Computed values

HSE06@PBE run on Cd2SSe (Pmn2_1), (100) surface plane, 4.2 Å thick layer finished: calculated Eg = 3.2 eV
HSE06@PBE run on alpha-quartz SiO2 (P3221), (0001) surface, 5.4 Å film finished: calculated Eg = 5.4 eV [measured: bulk SiO2 (quartz, P3121): band gap = 9.0 eV (approximate)]
DFT (r2SCAN) run on CuBiOTe (P4/nmm), (100) surface, 4.1 Å film (remark: doubtful: so small a gap may close between the k-points) finished: calculated Eg = 0.0 eV [measured: bulk CuBiOTe (P4/nmm): band gap = 0.4 eV (approximate value)]
AM05 run on Si3CSn2 (Imm2) finished: calculated Eg = 0.0 eV
hybrid DFT (HSE06) run on LaSi2TaO8 (I-4m2) finished: calculated Eg = 4.6 eV
HSE06@PBE run on HfZrO4 (Cmmm) finished: calculated Eg = 5.6 eV
RPBE run on titania (Pnma), (010) surface plane, 3.8 Å thick layer finished: calculated Eg = 3.6 eV [measured: bulk TiO2 (phase not stated): band gap = 3.03 eV (0 K, direct)]
DFT (PBE) run on YCu, (110) film, about 7 Å thick, with Sc for the outermost Y finished: calculated Eg = 0.0 eV
HSE06@PBE run on germanium phosphide (C2/m) finished: calculated Eg = 0.7 eV [measured: band gap = 0.9 eV]
DFT (PBEsol) run on CdZn2Te3 (I-4m2), (100) surface plane, 6.6 Å thick layer finished: calculated Eg = 1.4 eV
LAK run on WMoO6 (Pmc2_1), two-dimensional crystal, 1 monolayer finished: calculated Eg = 1.6 eV
HSE06@PBE run on magnesium metagermanate (C2/m), (001) surface plane, 17.8 Å thick layer finished: calculated Eg = 4.1 eV [measured: bulk MgGeO3 (Pbca): optical gap = 5.68 eV (polycrystal, 295 K, diffuse reflectance)]